Computed values

ordered Mo0.5W0.5S1.5Se0.5 (space group Pm) by rVV10 → V/N 19.2 Å³/atom
ordered Ge0.75Si1.25C (space group Pm), under 15 GPa pressure by MS2 → V/N 12.2 Å³/atom
ordered SiAs0.5P0.5, ultrathin sheet, biaxial strain ε_∥ = +1% by DFT (PBE) (remark: doubtful) → ionization energy 5.74 eV
Sb2STe2 (space group R3m), +1% biaxial strain in the (0001) plane, other dimensions held by PW91 (remark: doubtful: the k-points may have missed a band edge, or a crossing of bands) → calculated band gap 0.47 eV
ordered Sn0.5Si0.5O2 (space group F-43m) by SCAN (remark: doubtful) → hole effective mass (harmonic mean over directions) 2.580 m0
LuTaO4 (space group I-4m2) by DFT (PBE) → hole effective mass (harmonic mean over directions) 2.946 m0, C11 348.1 GPa, C12 93.37 GPa, C13 120.0 GPa, C33 194.6 GPa
β-NaS, -1% uniaxial strain parallel to [0001] by DFT (PBE) → V/N 22.4 Å³/atom [experimental value: unstrained NaS (R-3m): volume 26.23 Å³/atom (diffraction)]
ordered W0.25Mo0.75N (space group P-3m1), (0001)-plane biaxial strain: +1% by PET-OMAD-S (machine-learned potential) → energy difference ΔE with respect to the unstrained lattice 3.582 meV atom⁻¹, direction-averaged in-plane stress σ_ip (positive for tension) 5.749 GPa